Q: What does DFT-PBEsol give for Pt3Mg3SnSb in Pmm2?
A: The electronic DOS in a window of about ±0.2 eV centered on the Fermi energy is 0.331 states/eV per atom.

Task: estimate the DFT-PBE result for ordered GaP0.5As0.5 in #6.
Answer: conduction-band effective mass 0.05 m0

Q: What does rev-vdW-DF2 give for ordered GeS0.5Te0.5 in #8 (+1.2% uniaxial strain along [100])?
A: The conduction-band effective mass is 0.18 m0.

Task: estimate the DFT-PBE result for Co7Cu3 in P3m1 (on the lattice of Co7Pd3).
Answer: calculated electronic band gap 0.00 eV

Q: What does DFT (LDA) give for TiMoN in #109 (+1.6% biaxial strain in the (001) plane)?
A: The electronic DOS in a window of about ±0.2 eV centered on the Fermi energy is 0.830 states/eV per atom.

Task: estimate the GW (G0W0@PBE) result for GaP (+1.5% shear strain between [110] and [001]).
Answer: calculated electronic band gap 2.08 eV
In the lab, GaP (F-43m) shows a band gap of 2.3 eV (p-type).

Task: estimate the PET-OMat-S (machine-learned potential) result for In2Cu in Fm-3m.
Answer: lowest zone-center optical phonon frequency (negative if imaginary) 111.8 cm^-1

Q: What does DFT-PBE give for BaSrZrHfO6 in #47?
A: The calculated electronic band gap is 3.45 eV.

Q: What does DFT-PBEsol give for TaFeAl10 in #149?
A: The calculated electronic band gap is 0.00 eV.

Task: estimate the DFT-PBE result for LuCoGe3 in #65.
Answer: volume per atom 17.8 Å³ per atom

Q: What does DFT-PBE give for TiSiO4 in #51 (remark: without LO-TO splitting)?
A: The highest phonon wavenumber at q = 0 (without LO–TO splitting) is 1128 cm^-1.

Task: estimate the DFT-PBE result for NiSn4 in #68 (remark: doubtful: it includes the strain energy of another functional's geometry).
Answer: formation energy from the elements 0.02 eV atom⁻¹

Q: What does HSE06@PBE give for a 2D form of Mg2SnBr6 (+3% biaxial strain in its plane)?
A: The calculated direct band gap is 3.929 eV.

Q: What does DFT-PBEsol give for GdCoAgB2 in #119?
A: The volume per atom is 12.5 Å³ per atom.

Task: estimate the DFT-PBEsol result for ordered In0.5Ga0.5N in #122.
Answer: calculated direct band gap 0.411 eV
Experimentally, In0.5Ga0.5N (alloy, wurtzite, P63mc) has a band gap of 1.75 eV (film, 295 K, optical absorption).

Q: What does DFT-r2SCAN give for Fe3V2O8 in #64?
A: The largest atomic spin magnetic moment is 3.710 μ_B.